Calculated properties

1. CrSn2 (P6422): SevenNet-0 (machine-learned potential) lowest zone-centre optic mode frequency (negative when imaginary) -55.34 1/cm
2. Al5P3As2 (I-4m2), Zn substituting for Al (next to 4 As), 1 in 25: r²SCAN a 3.921 angstrom, c 27.89 angstrom, average bond length at the dopant site (4 nearest neighbors) 2.435 angstrom, ΔV_atom/V_atom -0.053 %
3. hexagonal InGaS2 (P63mc, #186), two-dimensional (2D) nanosheet, 4L: HSE06+D3(BJ) calculated Eg (direct) 1.733 eV
4. tetragonal WGe2 (110) surface (I4/mmm, #139), t_film = 4.7 Å: GGA-PBEsol density of states N(E) averaged over approximately EF ± 0.2 eV 0.922 states/eV per atom
5. trigonal Ge2Sb2Te5, Sn dopant on a Sb site (Sn_Sb), 25% Sn doping: r²SCAN calculated E_gap (HOMO-LUMO) 0.000 eV
6. MgSnI4Br2, two-dimensional (2D) nanosheet: LAK (remark: doubtful: it includes the strain energy of another functional's geometry) mixing enthalpy ΔH_mix with respect to MgSnBr6 and MgSnI6 in the same 2D structure 2.806 meV atom⁻¹
7. orthorhombic HfSnO4 (100) surface (Cmmm, #65), t_film = 10.2 Å: MS2 (remark: doubtful: it includes the strain energy of another functional's geometry) surface energy γ 1.2 J m-2
8. InGa2PAs2 (Imm2): LDA (remark: doubtful: it includes the strain energy of another functional's geometry) formation energy -0.3 eV per atom
9. CdZnSeTe (P3m1), neutral Zn vacancy, 36-atom cell: GGA-PBE calculated largest energy gap near the Fermi level 0.801 eV, calculated E_gap (HOMO-LUMO) 0.000 eV
10. rocksalt ZrC (001) surface, t_film = 11.8 Å: GGA-PBE work function Φ 4.1 eV [experiment: ZrC (Fm-3m): work function 3.5 eV]
11. tetragonal Pb2CdSn3Te6 (P4/mmm, #123), neutral antisite Cd on the Te sublattice (Cd_Te) (next to 1 Cd, 1 Pb and 4 Sn), supercell of 24 atoms: r²SCAN calculated E_gap (HOMO-LUMO) 0.000 eV
12. rhombohedral AlBAs2 (11-20) surface (R3m, #160), t_film = 16.4 Å: HSE electron affinity 4.2 eV
13. orthorhombic Zn5S2SeTe2 (Imm2, #44): GGA-PBE lowest zone-centre optic mode frequency (negative when imaginary) 41.46 1/cm
14. cubic ZnCd3O4 (Pm-3m, #221): r²SCAN (remark: doubtful: the cell and its end members may not have kept one structure) mixing energy relative to CdO and ZnO in the Fm-3m structure 77.50 meV atom⁻¹
15. monoclinic Ti2Cr6CN3 (C2, #5): SCAN (remark: doubtful: it includes the strain energy of another functional's geometry) mixing energy relative to Ti8CN3 and Cr8CN3 in the C222 structure -1.887 meV atom⁻¹
16. L12 AgPd3: r²SCAN (remark: doubtful: it includes the strain energy of another functional's geometry) mixing energy relative to Ag and Pd in the Fm-3m structure -31.26 meV atom⁻¹